First-principles data

HfNbCoSi2 (C2/m) | DFT-r2SCAN | volume 14.7 Å³ per atom
monoclinic Bi1 In4 P2 Sb1 (Pm), Pm order with 50% unlike pairs | DFT-r2SCAN | volume 30.9 Å³ per atom
C6H2Br2N2O (P212121), at 4 GPa | r²SCAN+D3(BJ) | volume 11.7 Å³ per atom [measured: C6H2Br2N2O (P212121) at ambient pressure: volume 13.87 Å³/atom (200 K, diffraction)]
monoclinic Al3 In1 S1 Te5 (Cm), at 4.5 GPa | r²SCAN+rVV10 | volume 26.5 Å³ per atom
monoclinic Ca1 Co1 S6 Sr2 (P21/c) | DFT-r2SCAN | volume 22.1 Å³ per atom
rhombohedral C1 Si1 Ti1 W1 (R3m) | DFT-r2SCAN | volume 13.1 Å³ per atom
cubic Bi1 Te1 (Fm-3m) | N12-SX | volume 33.1 Å³ per atom [measured: volume 33.85 Å³/atom (diffraction)]
monoclinic Al4 As8 Ga3 In1 (C2), at 3 GPa | PET-MAD-S 1.6 (machine-learned potential) | volume 22.6 Å³ per atom
tetragonal B1 O1 Sb1 V1 (P4/nmm) | DFT-PBEsol | volume 14.7 Å³ per atom
monoclinic Cu1 In1 Se2 (C2/m) | DFT-PBEsol | volume 20.2 Å³ per atom [measured: Cu1 In1 Se2 (I-42d): volume 24.29 Å³/atom (diffraction)]
kesterite-type Cu2CdSnSe4 | GAM | volume 27.2 Å³ per atom [measured: Cu2CdSnSe4 (I-42m): volume 24.26 Å³/atom (diffraction)]
rhombohedral Cu3 Hf2 Ni3 (R32) | AM05 | volume 13.1 Å³ per atom
rhombohedral Cu1 In4 Mn1 Se8 (R3m) | DFT-PBEsol | volume 24.0 Å³ per atom
defect chalcopyrite CdAl2Se4 | DFT-PBEsol | volume 25.3 Å³ per atom [measured: volume 25.20 Å³/atom (diffraction)]
monoclinic Hf3 Mn2 Si4 (C2/m), +1.5% biaxial strain in the (001) plane | PET-OMAD-S (machine-learned potential) | volume 15.3 Å³ per atom
monoclinic Al5 In2 N8 Sc1 (Cm) | PET-OMAD-S (machine-learned potential) | volume 12.1 Å³ per atom
Ca2Cd3Cu2 (C2/m) | DFT-PBEsol | volume 20.8 Å³ per atom
rhombohedral Al1 Co3 Ti2 (R-3m) | SevenNet-l3i5 (machine-learned potential) | volume 12.9 Å³ per atom
orthorhombic Cu3 In1 S4 Sr1 (Ama2) | DFT-PBEsol | volume 19.6 Å³ per atom
cubic Fe1 Ta3 (Pm-3n) | PET-OMat-S (machine-learned potential) | volume 16.4 Å³ per atom
triclinic Al2 C6 Cl10 N2 S4 (P-1), at 1.5 GPa | rVV10 | volume 20.0 Å³ per atom [measured: Al2 C6 Cl10 N2 S4 (P-1) at ambient pressure: volume 22.63 Å³/atom (293 K, diffraction)]
hexagonal Co2 Sn3 Zr3 (P-62m) | DFT-r2SCAN | volume 19.0 Å³ per atom
monoclinic Nb1 O5 V1 (Cc) | PET-OMAD-S (machine-learned potential) | volume 11.2 Å³ per atom
Ba3ZrTi2O9 (Pmm2) | rigid-ion Morse (force field) (remark: doubtful) | volume 13.5 Å³ per atom
trigonal Ge2 Pt2 Zn1 (P-3m1), at 6 GPa | r²SCAN+D3(BJ) | volume 15.9 Å³ per atom
orthorhombic Ba1 Ga2 Se2 Te2 (Cccm) | PET-OMAD-S (machine-learned potential) | volume 31.5 Å³ per atom
trigonal Al3 As1 In1 P3 (P3m1) | DFT-PBEsol | volume 22.2 Å³ per atom
orthorhombic Co3 Fe2 Ni2 Pt1 (Cmmm) | EAM (force field) | volume 11.4 Å³ per atom
rhombohedral Ag1 Cl6 Cu1 (R-3) | DFT-r2SCAN | volume 22.3 Å³ per atom
trigonal F6 Hg1 Zr1 (P-31c) | SG4 (remark: doubtful: it relaxed to a cell whose proportions differ from the given one's by over 8%) | volume 18.1 Å³ per atom
orthorhombic Al2 As1 In3 P4 (Imm2) | PET-OMat-S (machine-learned potential) | volume 24.6 Å³ per atom
tetragonal Cu1 Ni2 Pt2 Ru3 (I4mm) | DFT-HSE06 | volume 12.9 Å³ per atom